Simulation summary

Q: What does GGA-PBEsol give for RhPt (R-3m, No. 166)?
A: The ΔEf is -0.01 eV per atom.

Task: estimate the r²SCAN result for ilmenite-type calcium stannate.
Answer: ΔEf -2.49 eV per atom

Task: estimate the HSE06+D3(BJ) result for a two-dimensional structure of NbWSSe3 (Pmn2_1, No. 31) (1 layer) (remark: doubtful: it includes the strain energy of another functional's geometry).
Answer: ΔEf -0.69 eV per atom

Q: What does GGA-PBEsol give for Na2CuCaYS4 (P-42m, No. 111)?
A: The ΔEf is -1.19 eV per atom.

Task: estimate the HSE result for Co2WSi2 (I4/mmm, No. 139) (remark: doubtful: it includes the strain energy of another functional's geometry).
Answer: ΔEf 0.04 eV per atom

Task: estimate the PET-OMat-S (machine-learned potential) result for InAuZrTe3 (Cmcm, No. 63).
Answer: ΔEf -0.52 eV per atom

Q: What does GGA-PBEsol give for CdIn8 (I4/mmm, No. 139)?
A: The ΔEf is 0.01 eV per atom.

Q: What does r²SCAN give for LaPd2GeSb (P4/nmm, No. 129)?
A: The ΔEf is -0.96 eV per atom.

Task: estimate the PET-OMat-S (machine-learned potential) result for Mg10Ag12CdPb (C2/m, No. 12).
Answer: ΔEf -0.21 eV per atom

Q: What does MS0 give for Sc3InGa2Al4N10 (C2, No. 5) (remark: doubtful: it includes the strain energy of another functional's geometry)?
A: The ΔEf is -1.17 eV per atom.

Task: estimate the r²SCAN result for Zr3Ti3CoSe2 (P-62m, No. 189).
Answer: ΔEf -0.80 eV per atom

Task: estimate the MS2 result for a two-dimensional structure of PoBiBr (P3m1, No. 156) (1 layer) (remark: doubtful: it includes the strain energy of another functional's geometry).
Answer: ΔEf -0.40 eV per atom

Q: What does DFT-LDA give for SrSiO3 (strontium metasilicate) (Pna2_1, No. 33) (remark: doubtful: it includes the strain energy of another functional's geometry)?
A: The ΔEf is -3.30 eV per atom.
Measurements on SrSiO3 (C2/c) find a formation enthalpy of -1633.9 kJ/mol, or -3.3868 eV/atom (298 K).

Task: estimate the GGA-PBEsol result for Zn4Ga5Al2 (C2/m, No. 12).
Answer: ΔEf 0.05 eV per atom

Task: estimate the r²SCAN+D3(BJ)-ATM result for CuGe2P3 (Cc).
Answer: ΔEf -0.14 eV per atom

Task: estimate the HSE result for Co5Si (P4/mmm, No. 123) (remark: doubtful: it includes the strain energy of another functional's geometry).
Answer: ΔEf -0.13 eV per atom

Task: estimate the GGA-PBEsol result for CrMo3C2N2 (P3m1, No. 156).
Answer: ΔEf -0.38 eV per atom

Q: What does r²SCAN give for MgYPd2 (P4/mmm, No. 123)?
A: The ΔEf is -0.80 eV per atom.

Task: estimate the GGA-PBEsol result for Be3Mn4Si3O12Se (P-43n, No. 218) (remark: not the ground state).
Answer: ΔEf -2.23 eV per atom

Task: estimate the r²SCAN result for Fe5CoPdPt3 (Pmm2).
Answer: ΔEf -0.23 eV per atom

Q: What does GGA-PBEsol give for NaNpCO5 (Pmn2_1, No. 31)?
A: The ΔEf is -2.20 eV per atom.
Experimentally, it has a formation enthalpy of -1886 kJ/mol, or -2.443 eV/atom (298.15 K, solution calorimetry in 1.00 M HCl).

Q: What does LAK give for Ca3PBr2Cl (P4/mmm)?
A: The ΔEf is -2.18 eV per atom.

Q: What does SevenNet-l3i5 (machine-learned potential) give for Sr2OSe (Cmcm, No. 63)?
A: The ΔEf is -2.31 eV per atom.

Q: What does r²SCAN+rVV10 give for YScInN3 (P4/nmm, No. 129)?
A: The ΔEf is -1.39 eV per atom.

Q: What does HSE give for MoW3Cr9 (R3m, No. 160)?
A: The ΔEf is 0.90 eV per atom.

Task: estimate the AM05 result for hexagonal BaFeO3 (remark: doubtful: it includes the strain energy of another functional's geometry).
Answer: ΔEf -2.09 eV per atom

Task: estimate the GGA-PBEsol result for Ti3Ir (Immm, No. 71).
Answer: ΔEf -0.58 eV per atom

Q: What does MS-B86bl give for TaNb2Si2 (P4/mbm, No. 127)?
A: The ΔEf is -0.62 eV per atom.

Task: estimate the r²SCAN result for BaSr3Pd4Te4 (C2, No. 5).
Answer: ΔEf -1.28 eV per atom

Q: What does MS0 give for TiTaCo2 (P4/mmm, No. 123) (remark: doubtful: it includes the strain energy of another functional's geometry)?
A: The ΔEf is -0.30 eV per atom.

Q: What does SCAN give for Ba4GeTeBr2 (P2/m) (remark: doubtful: it includes the strain energy of another functional's geometry)?
A: The ΔEf is -1.72 eV per atom.

Task: estimate the r²SCAN result for Hf4SnGe (P4/mcc).
Answer: ΔEf -0.52 eV per atom